DFT results

When rhombohedral Sr7CaN4 (R3m, No. 160) is calculated with PET-MAD-S 1.6 (machine-learned potential), the cell volume per atom is 28.6 Å^3/atom. We ran WC on L12 Pt3Ti and found that its cell volume per atom is 14.9 Å^3/atom. Experiment gives it a volume of 14.80 Å³/atom (diffraction). When tetragonal AgPd5Al4 (P4/mmm, No. 123) is calculated with r2SCAN+rVV10, the cell volume per atom is 14.4 Å^3/atom. When CuAuS4Cl2 (C2) is calculated with vdW-DF3-opt2, the cell volume per atom is 23.3 Å^3/atom. When CsCl-type RhIn (under biaxial strain of -3% in the (001) plane) is calculated with HSE06, the cell volume per atom is 16.3 Å^3/atom. Experimentally, unstrained RhIn (Pm-3m) has a volume of 16.32 Å³/atom (diffraction). We ran PBEsol on orthorhombic MgLaCuZn (Imm2, No. 44) and found that its cell volume per atom is 20.4 Å^3/atom. When CsHgBiF6 (P312) is calculated with r2SCAN+SOC, the cell volume per atom is 23.2 Å^3/atom. When MnCo5P (P4/mmm) is calculated with HSE06 (remark: doubtful), the cell volume per atom is 12.6 Å^3/atom. When alpha-Li2O is calculated with PBEsol+D3(BJ), the cell volume per atom is 7.8 Å^3/atom. Experimentally, it has a volume of 8.23 Å³/atom (diffraction). When FeGa2Si (P63/mmc) (-2.4% biaxial strain in the (0001) plane) is calculated with PET-OMat-S (machine-learned potential), the cell volume per atom is 13.4 Å^3/atom. We ran HSE06 on orthorhombic HfVTi2N4 (Pmm2, No. 25) and found that its cell volume per atom is 9.7 Å^3/atom. We ran PET-MAD-S 1.6+D3(BJ) (machine-learned potential) on CdZn3Se2Te2 (Cm) (+2.4% biaxial strain in the (001) plane) and found that its cell volume per atom is 27.2 Å^3/atom. We ran r2SCAN on tetragonal YCo2P2 (I4/mmm, No. 139) and found that its cell volume per atom is 13.8 Å^3/atom. When monoclinic TeBr3 (Cm, No. 8) is calculated with r2SCAN+D4, the cell volume per atom is 34.6 Å^3/atom. We ran r2SCAN on MgNbCu4 (F-43m) and found that its cell volume per atom is 13.7 Å^3/atom. When rhombohedral TeS2 (R-3m, No. 166) (uniaxial strain ∥ [11-20]: +1.2%) is calculated with HSE06+D3, the cell volume per atom is 25.4 Å^3/atom. When rhombohedral ThOHI (R-3m, No. 166) is calculated with SevenNet-0+D3(BJ) (machine-learned potential), the cell volume per atom is 19.3 Å^3/atom. We ran PET-OMAD-S (machine-learned potential) on tetragonal SrAuCuSi2 (I-4m2, No. 119) (uniaxial strain ∥ [001]: +1.6%) and found that its cell volume per atom is 18.2 Å^3/atom. We ran MACE-MPA-0 (machine-learned potential) on SnS2 (Fd-3m) and found that its cell volume per atom is 23.8 Å^3/atom. We ran rev-vdW-DF2 on NaBaAgSnTe4 (I-4) and found that its cell volume per atom is 35.7 Å^3/atom. We ran PET-OMat-S (machine-learned potential) on tetragonal CsBe4P3 (P4/mmm, No. 123) and found that its cell volume per atom is 17.2 Å^3/atom. When tetragonal HfPt2 (I4/mmm, No. 139) is calculated with HSEsol, the cell volume per atom is 16.7 Å^3/atom. We ran BEEF-vdW on trigonal InGa2Al3Sb6 (P3m1, No. 156) (under an applied pressure of 2 GPa) and found that its cell volume per atom is 30.3 Å^3/atom. We ran HISS on monoclinic Sc4TiVNi6 (C2/m, No. 12) (under an applied pressure of 10 GPa) and found that its cell volume per atom is 13.8 Å^3/atom.